Simulation summary

InCuBa [P6̄m2]
functional: DFT (LDA)
remark: without LO-TO splitting
ω_max(Γ): 159 cm-1

RbIBr2 [R-3m]
functional: DFT-PBEsol
remark: without LO-TO splitting
ω_max(Γ): 163 cm-1

Ba₄N₂HI [R3̄m], +0.75% uniaxial strain parallel to [0001]
functional: DFT-PBEsol
remark: without LO-TO splitting
ω_max(Γ): 697 cm-1

ZnBa₂SeO₆ [Fm3̄m]
functional: DFT-PBEsol
remark: without LO-TO splitting
ω_max(Γ): 613 cm-1

P₂Te₅ [C2/m]
functional: r2SCAN+D3(BJ)
remark: without LO-TO splitting
ω_max(Γ): 293 cm-1

Zn₂BeTe₃ [P3m1], pressurized to 1 GPa
functional: HISS
remark: without LO-TO splitting
ω_max(Γ): 489 cm-1

Ga7PAs6 [I-4m2]
functional: DFT (r2SCAN)
remark: without LO-TO splitting
ω_max(Γ): 358 cm-1

YVO4 [I41/amd], +1.5% shear strain between [001] and [100]
functional: HISS+SOC
remark: without LO-TO splitting
ω_max(Γ): 971 cm-1
experimental value: unstrained YVO4 (I41/amd): highest zone-centre phonon 890 cm⁻¹ (spontaneous Raman)

SnSi₄Ge₂C [Cm], ε_biax = -4.5% in the (001) plane
functional: DFT (r2SCAN)
remark: without LO-TO splitting
ω_max(Γ): 773 cm-1

InAl₅As₆ [P3̄1m]
functional: DFT-PBEsol
remark: without LO-TO splitting
ω_max(Γ): 341 cm-1

In₃NAs₂ [P3m1], ε_biax = +1% in the (101̄0) plane
functional: DFT (r2SCAN)
remark: without LO-TO splitting
ω_max(Γ): 488 cm-1

BiNaK₂ [P6₃/mmc], -3% (0001) biaxial strain, out-of-plane dimension fixed
functional: hybrid DFT (HSE06)
remark: without LO-TO splitting
ω_max(Γ): 165 cm-1

Ti₃S₄Se₂ [P3m1]
functional: r2SCAN+D3(BJ)
remark: without LO-TO splitting
ω_max(Γ): 390 cm-1

PbO2 [I4/m], -4.5% uniaxial strain along [110]
functional: DFT (r2SCAN)
remark: without LO-TO splitting
ω_max(Γ): 629 cm-1
experimental value: unstrained PbO2 (P42/mnm): highest zone-centre phonon 653 cm⁻¹ (Raman)

ordered Cs₀.₅Na₀.₅MgSb [P3̄m1], lattice parameters set to CsNaCd₂Sb₂ values
functional: SevenNet-l3i5 (machine-learned potential)
remark: without LO-TO splitting
ω_max(Γ): 205 cm-1

CdKSbCl₆ [P312], -3% (0001) biaxial strain, out-of-plane dimension fixed
functional: hybrid DFT (HSE06)
remark: without LO-TO splitting
ω_max(Γ): 260 cm-1

AlCu₂Ta [P4/mmm]
functional: DFT (r2SCAN)
remark: without LO-TO splitting
ω_max(Γ): 299 cm-1

NbHf₂Se₆ [R3̄]
functional: r2SCAN+D3(BJ)
remark: without LO-TO splitting
ω_max(Γ): 248 cm-1

ordered InP₀.₂As₀.₂Sb₀.₆ [R3m]
functional: PET-OMat-S (machine-learned potential)
remark: without LO-TO splitting
ω_max(Γ): 280 cm-1

AgLaSr₂F₈ [I4/mmm], lattice parameters set to Ca₂LaAgF₈ values
functional: DFT-PBEsol
remark: without LO-TO splitting
ω_max(Γ): 438 cm-1

Si₃CSn₂ [Imm2]
functional: hybrid DFT (HSE06)
remark: without LO-TO splitting
ω_max(Γ): 542 cm-1

Al₂NiPtCo₂ [P4mm]
functional: DFT-PBEsol
remark: without LO-TO splitting
ω_max(Γ): 375 cm-1

AlIrV₆ [Pm3̄]
functional: DFT-PBEsol
remark: without LO-TO splitting
ω_max(Γ): 369 cm-1

ZnBaSiGe₂ [I4mm]
functional: PET-OMat-S (machine-learned potential)
remark: without LO-TO splitting
ω_max(Γ): 265 cm-1